Formula & Space group & Case & Method & Result & experiment \\
\hline
PbCdSn$_2$Se$_4$ (lead cadmium tin selenide) & P2/m & uniaxially strained by +1.5% along [100] & r²SCAN & unit-cell parameter a 7.411 angstrom; lattice parameter b 4.221 angstrom; unit-cell parameter c 7.306 angstrom; mass per unit volume 6.732 g/cm³; average nearest-neighbor distance ⟨d$_{NN}$⟩ 2.964 angstrom; minimum first-shell coordination distance d$_{min}$ of Sn 2.960 angstrom & - \\
WMo$_2$ intermetallic & P$\bar{1}$ & - & r²SCAN & unit-cell parameter a 2.740 angstrom; lattice parameter b 5.233 angstrom; unit-cell parameter c 6.870 angstrom; mass per unit volume 13.22 g/cm³; average nearest-neighbor distance ⟨d$_{NN}$⟩ 2.729 angstrom & - \\
CdMg$_3$S$_3$Se & R3m & - & r²SCAN & unit-cell parameter a 4.092 angstrom; unit-cell parameter c 40.09 angstrom; mass per unit volume 3.089 g/cm³; average nearest-neighbor distance ⟨d$_{NN}$⟩ 2.478 angstrom & - \\
rutile RuO$_2$ & - & -0.75% isotropic strain within the (001) plane & r²SCAN & unit-cell parameter a 4.447 angstrom; unit-cell parameter c 3.123 angstrom; mass per unit volume 7.156 g/cm³; average nearest-neighbor distance ⟨d$_{NN}$⟩ 1.925 angstrom; minimum first-shell coordination distance d$_{min}$ of Ru 1.925 angstrom; distance from Ru to its farthest first-shell neighbor 1.981 angstrom & unstrained RuO2 (rutile, P42/mnm): density 6.97 g/cm³; unstrained RuO2 (tetragonal, P42/mnm): a = 4.51, c = 3.11 Å \\
SrAl$_4$O$_7$ (strontium aluminum oxide) & C2/c & -1% isotropic strain within the (001) plane & r²SCAN & unit-cell parameter a 12.93 angstrom; lattice parameter b 8.939 angstrom; unit-cell parameter c 5.572 angstrom; mass per unit volume 3.296 g/cm³; average nearest-neighbor distance ⟨d$_{NN}$⟩ 1.803 angstrom; minimum first-shell coordination distance d$_{min}$ of Sr 2.519 angstrom & SrAl4O7 (C2/c): a = 13.039, b = 9.011, c = 5.536 Å (crystal structure refinement, on the paper's own axes); SrAl4O7 (β, orthorhombic, Cmme): density 4.84 g/cm³ (single crystal, X-ray density, phase prepared at high pressure) \\
Cu$_2$Ga$_2$Se$_3$S & C2 & under 4 GPa pressure & HSE06 & unit-cell parameter a 12.06 angstrom; lattice parameter b 5.493 angstrom; unit-cell parameter c 5.467 angstrom; mass per unit volume 5.492 g/cm³; average nearest-neighbor distance ⟨d$_{NN}$⟩ 2.313 angstrom; minimum first-shell coordination distance d$_{min}$ of S 2.259 angstrom & - \\
InGa$_5$P$_6$ (indium gallium phosphide) & Pmm2 & - & r²SCAN & unit-cell parameter a 3.902 angstrom; lattice parameter b 11.74 angstrom; unit-cell parameter c 5.526 angstrom; mass per unit volume 4.259 g/cm³; average nearest-neighbor distance ⟨d$_{NN}$⟩ 2.374 angstrom & - \\
FrLiCuPo2 & I-4m2 & - & r²SCAN & unit-cell parameter a 4.429 angstrom; unit-cell parameter c 16.80 angstrom; mass per unit volume 7.170 g/cm³; average nearest-neighbor distance ⟨d$_{NN}$⟩ 3.014 angstrom & - \\